Computed values

HSE gives Ba2MgSeO6 in No. 225 ((001) in-plane biaxial strain of +2.4%, no out-of-plane cell relaxation) a theoretical minimum direct energy gap of 2.284 eV and a median optical transition energy of 10.85 eV. mTASK predicts that 2H-CuAlO2 in P63/mmc (+2.4% uniaxial strain along [11-20]) has a theoretical minimum direct energy gap of 3.336 eV. WC gives Rb2CuCl3 in No. 139 a theoretical minimum direct energy gap of 2.056 eV. rVV10 predicts that SrSnS2 in No. 38 has a theoretical minimum direct energy gap of 0.706 eV. evGW0@r²SCAN predicts that ordered Si0.375Ge0.625 in No. 160 ((0001) in-plane biaxial strain of +3%, no out-of-plane cell relaxation) has a theoretical minimum direct energy gap of 0.724 eV. HSE gives InGa5P2As4 in No. 6 (biaxial ε∥ = +1.2%, (001) plane) a theoretical minimum direct energy gap of 1.190 eV, a hole effective mass (harmonic mean over directions) of 0.157 m_0, an energy difference ΔE with respect to the unstrained lattice of 3.393 meV per atom and a direction-averaged in-plane stress σip (positive for tension) of 1.935 GPa. rSCAN predicts that Hg3Mg5S7Se in No. 156 (biaxial ε∥ = -1%, (0001) plane) has a theoretical minimum direct energy gap of 0.925 eV. GW (G0W0 from LDA) gives ordered In0.5Al0.5Se in No. 122 a theoretical minimum direct energy gap of 2.350 eV. HSE predicts that Tl6AlGaPtO8 in No. 216 has a theoretical minimum direct energy gap of 1.677 eV and a hole effective mass (harmonic mean over directions) of 1.409 m_0. GGA-PBEsol predicts that Al2Se3S2 in No. 8 (+2% uniaxial deformation along [010]) has a theoretical minimum direct energy gap of 2.156 eV. HSE gives La2PbHfO6 in No. 146 (at the lattice parameters of La2PbTiO6) a theoretical minimum direct energy gap of 4.410 eV and a median optical transition energy of 9.265 eV. HSE predicts that CsInMo2O8 in P-3m1 (+1.2% uniaxial strain along [11-20]) has a theoretical minimum direct energy gap of 5.824 eV, an energy difference ΔE with respect to the unstrained lattice of 0.481 meV per atom and a tension-positive uniaxial stress of 0.706 GPa. vdW-DF3-opt1 predicts that Sr2Pb2Mg2P2BiSb in No. 8 (at the lattice parameters of Sr2Ca2Mg2P2BiSb) has a theoretical minimum direct energy gap of 0.650 eV. HSE06+D3(BJ) gives ZrSe2 in No. 166 a theoretical minimum direct energy gap of 1.849 eV. Experiment gives ZrSe2 (P-3m1) a smallest direct gap of 1.61 eV. HSE predicts that Li6TaBiO8 in No. 42 (-3% uniaxial deformation along [010]) has a theoretical minimum direct energy gap of 3.953 eV, an energy difference ΔE with respect to the unstrained lattice of 4.260 meV per atom and a tension-positive uniaxial stress of -4.779 GPa. HSE gives chalcopyrite AgAlS2 (at 2 gigapascals) a theoretical minimum direct energy gap of 3.268 eV. In experiments on AgAlS2 (I-42d) at ambient pressure, the band gap is 3.13 eV (single crystal, room-temperature gap). HSE06+D3 gives AsCl5 in No. 12 a theoretical minimum direct energy gap of 2.316 eV. GGA-PBEsol gives MgZn5S4Se2 in No. 156 a theoretical minimum direct energy gap of 1.569 eV. r²SCAN gives defect chalcopyrite HgGa2Se4 (+2% uniaxial deformation along [001]) a theoretical minimum direct energy gap of 1.374 eV. When unstrained HgGa2Se4 (thiogallate, I-4) is measured, the smallest direct gap is 1.95 eV (300 K, optical). HSE predicts that ilmenite-type ZnGeO3 in R-3 (-2.25% biaxial strain in the (11-20) plane, other dimensions held) has a theoretical minimum direct energy gap of 4.917 eV and a median optical transition energy of 12.82 eV. DSH predicts that BaZn2O3 in No. 71 has a theoretical minimum direct energy gap of 4.803 eV. vdW-DF predicts that B5PN2Sb2 in I-4m2 has a theoretical minimum direct energy gap of 0.410 eV. GGA-PBEsol gives ZrTiO4 in Pmmm (-2.4% uniaxial strain along [010]) a theoretical minimum direct energy gap of 1.923 eV. In experiments on unstrained ZrTiO4 (alloy, Pbcn), the band gap is 3.65 eV (diffuse reflectance at room temperature). HSE gives Ac2HfN2S2 in I4/mmm (-1.5% uniaxial strain along [001]) a theoretical minimum direct energy gap of 2.081 eV, a hole effective mass (harmonic mean over directions) of 0.375 m_0, an energy difference ΔE with respect to the unstrained lattice of 2.426 meV per atom and a tension-positive uniaxial stress of -2.590 GPa.